We ran EV93 on the (001) surface of PtGeTe (P213, cubic) (film thickness 6.3 Å) and found that its computed energy gap is 0.00 eV.
We ran DFT (PBEsol) on SrCa2Zn5Ga4 (C2) and found that its computed energy gap is 0.00 eV.
When MgAuIn (F-43m, cubic) is calculated with DFT (PBEsol), the computed energy gap is 0.00 eV.
We ran hybrid DFT (HSE06) on Zn3Sn5O8 (P4mm, tetragonal) and found that its computed energy gap is 1.78 eV.
We ran HSE06+D3(BJ) on NbMo2Se4Te2 (Cm, monoclinic) and found that its computed energy gap is 0.00 eV.
When the (010) surface of RbCo3O6 (C2/m, monoclinic) (film thickness 16.8 Å) is calculated with DFT (r2SCAN), the computed energy gap is 0.00 eV.
We ran r²SCAN+rVV10 on Ti3V3Pt2 (R32, rhombohedral) and found that its computed energy gap is 0.00 eV.
When the (100) surface of ordered Rb0.5Li0.5Br (Immm, orthorhombic) (film thickness 8.5 Å) is calculated with hybrid DFT (HSE06), the computed energy gap is 5.08 eV.
We ran hybrid DFT (HSE06) on CuGaTe2 (copper gallium ditelluride) (P3m1, trigonal) and found that its computed energy gap is 0.00 eV. When CuGaTe2 (phase not stated) is measured, the band gap is 1.23 eV (298 K, direct).
We ran DFT (r2SCAN) on Sr2AlBiO6 (I4/m) and found that its computed energy gap is 1.39 eV.
When the (110) surface of Ba2Ir3O8 (C2/m, monoclinic) (film thickness 11.1 Å) is calculated with r²SCAN+D3(BJ)-ATM (remark: doubtful: the gap is so narrow that the bands may be crossed or inverted), the computed energy gap is 0.02 eV.
We ran DFT (r2SCAN) on Y5Pt4 (C2/m, monoclinic) and found that its computed energy gap is 0.00 eV.
We ran hybrid DFT (HSE06) on the (100) surface of SrMnRhGe2 (I-4m2, tetragonal) (film thickness 4.1 Å) and found that its computed energy gap is 0.00 eV.
When Pd4Ge4SeS3 (P1, triclinic) is calculated with DFT (LDA), the computed energy gap is 0.00 eV.
We ran DFT (PBEsol) on Ba2BiNbO6 (C2/m, monoclinic) and found that its computed energy gap is 1.98 eV. Experimentally, Ba2BiNbO6 (double perovskite, R-3) has a band gap of 2.8 eV (film, 300 K, UV-vis-NIR absorption).
We ran DD-r²SCANH on SrPb2I2Br4 (Pm, monoclinic) and found that its computed energy gap is 3.97 eV.
We ran hybrid DFT (HSE06) on a (110) slab of Sr2PdAg (≈13-Å-thick layer) and found that its computed energy gap is 0.00 eV.
When the (100) surface of SrCuNiP2 (I-4m2) (12.0 Å film) is calculated with HSEsol, the computed energy gap is 0.00 eV.
When the (110) surface of PdAl2 (Fm-3m) (18.7 Å film) is calculated with hybrid DFT (HSE06), the computed energy gap is 0.00 eV.
When CoNiCu3Al5 (P4mm, tetragonal) is calculated with r²SCAN+rVV10, the computed energy gap is 0.00 eV.
We ran HSE06+D3(BJ) on Cd5HgO6 (C2/m, monoclinic) and found that its computed energy gap is 0.27 eV.
When the (110) surface of Ir2AuZn3 (P4/mmm) (8.7 Å film) is calculated with WC, the computed energy gap is 0.00 eV.
When a sheet of Bi2STeI2 (Pm) (3 layers) is calculated with HISS+SOC, the computed energy gap is 0.22 eV.
When CrB-type YGe (Cmcm, orthorhombic) is calculated with optPBE-vdW, the computed energy gap is 0.00 eV. Experiment gives it a band gap of 0 eV (metallic, no gap).
We ran HSE06+D3(BJ) on a 2D sheet of ordered W0.4Mo0.6S2 (Cm, monoclinic) (2L) and found that its computed energy gap is 1.75 eV. In the lab, W0.4Mo0.6S2 (alloy, P63/mmc) shows an optical gap of 1.83 eV (film, 5.2 nm, A exciton peak in optical transmission).
We ran DFT (PBEsol) on a (10-10) film of MgLaCu2 (about 8 Å thick, with Co for the outermost Cu) and found that its computed energy gap is 0.00 eV.
We ran HSE06+D3(BJ) on TaSn2SSe5 (Cm, monoclinic) and found that its computed energy gap is 0.00 eV.
We ran optPBE-vdW on the (110) surface of monoclinic ZrO2 (P21/c) (3.6 Å film) and found that its computed energy gap is 3.87 eV. In experiments on bulk ZrO2 (P21/c), the band gap is 5.3 eV.
When Hf2TiGe2 (C2/m) is calculated with hybrid DFT (HSE06), the computed energy gap is 0.00 eV.
When a (0001) slab of Mg4PdAu2 (~15 Å thick, indexed on the ordered crystal's axes) is calculated with rMS-RPBEl, the computed energy gap is 0.00 eV.
When a sheet of AgCrO3F (C2/m) (2 layers) is calculated with HSE06+D3, the computed energy gap is 3.26 eV.
When the (100) surface of Pt2GeSi2 (P21/m, monoclinic) (film thickness 11.9 Å) is calculated with hybrid DFT (HSE06), the computed energy gap is 0.00 eV.